Calculated properties

SnSrO$_2$ [P4mm, #99] by PBE+D3(BJ) => density 5.881 g/cm^3, mean nearest-neighbour distance 2.288 Å, lattice parameter a 4.196 Å, unit cell dimension c 3.823 Å, average nearest-neighbor distance at the 4-coordinate Sr site 2.499 Å
Ag$_3$Ni$_2$ [P$\bar{3}$m1, #164] by GGA-PBE => density 8.909 g/cm^3, mean nearest-neighbour distance 2.564 Å, lattice parameter a 4.267 Å, unit cell dimension c 5.213 Å, average distance from the Ag site to the atoms in its nearest-neighbour shell 2.784 Å
CsCl-type PdMg by GGA-PBEsol => density 6.998 g/cm^3, mean nearest-neighbour distance 2.721 Å, lattice parameter a 3.142 Å, average nearest-neighbor distance at the 8-coordinate Pd site 2.721 Å [experiment: a = 3.12 Å (diffraction)]
Pb$_3$Ru$_2$ [P$\bar{4}$c2, #116] by GGA-PBEsol => density 13.29 g/cm^3, mean nearest-neighbour distance 2.662 Å, lattice parameter a 6.336 Å, unit cell dimension c 10.26 Å, average distance from the Pb site to the atoms in its nearest-neighbour shell 2.714 Å
MoCu [P4/mmm] by GGA-PBE => density 9.521 g/cm^3, mean nearest-neighbour distance 2.593 Å, lattice parameter a 2.593 Å, unit cell dimension c 4.137 Å, average nearest-neighbor distance at the 12-coordinate Mo site 2.707 Å
GaNaSeTe [P6$_3$mc, #186] by r²SCAN+D3(BJ) => density 4.402 g/cm^3, mean nearest-neighbour distance 2.739 Å, lattice parameter a 3.695 Å, unit cell dimension c 19.09 Å, average nearest-neighbor distance at the 4-coordinate Na site 3.062 Å
Cu$_2$PtMn$_3$Sb$_3$ [P3m1, #156] by GGA-PBEsol => density 8.533 g/cm^3, mean nearest-neighbour distance 2.596 Å, lattice parameter a 4.278 Å, unit cell dimension c 10.46 Å, average nearest-neighbor distance at the 8-coordinate Cu site 2.603 Å
TiHfPb$_2$O$_6$ [P4/mmm, #123] by GGA-PBEsol => density 9.410 g/cm^3, mean nearest-neighbour distance 2.137 Å, lattice parameter a 4.035 Å, unit cell dimension c 7.985 Å, average nearest-neighbor distance at the 6-coordinate Ti site 1.982 Å